DFT results

hybrid DFT (HSE06) run on NaBi3O4I2 in Amm2 finished: theoretical direct band gap = 3.10 eV, theoretical band gap with SOC = 2.02 eV, density = 7.46 g/cm3, decomposition energy ΔE_d (compound minus competing phases) = -10 meV atom⁻¹
r²SCANh run on Pb3TiO5 in P21 finished: theoretical direct band gap = 3.86 eV, theoretical band gap with SOC = 3.44 eV, density = 7.68 g/cm3, decomposition energy ΔE_d (compound minus competing phases) = 33 meV atom⁻¹
hybrid DFT (HSE06) run on Rb2TcBr4Cl2 in I4/mmm finished: theoretical direct band gap = 2.69 eV, theoretical band gap with SOC = 2.64 eV
hybrid DFT (HSE06) run on Zn2Si2AsP3 in C2 finished: theoretical direct band gap = 1.90 eV
hybrid DFT (HSE06) run on rhombohedral CdTiO3 finished: theoretical direct band gap = 4.79 eV; vs lab value: CdTiO3 (R-3): band gap 4.03 eV (film, 174.85 nm, UV-Vis transmission)
hybrid DFT (HSE06) run on Sr2Si5N8 in Pmn21 finished: theoretical direct band gap = 4.54 eV, density = 3.91 g/cm3, decomposition energy ΔE_d (compound minus competing phases) = -46 meV atom⁻¹; vs lab value: optical gap 4.4 eV (approximate, reflection spectrum)
hybrid DFT (HSE06) run on Cr2TiO8 in C2/m finished: theoretical direct band gap = 2.76 eV
hybrid DFT (HSE06) run on Ga4Al2O9 in C2/m finished: theoretical direct band gap = 4.83 eV, theoretical band gap with SOC = 4.79 eV, density = 5.24 g/cm3, decomposition energy ΔE_d (compound minus competing phases) = 2 meV atom⁻¹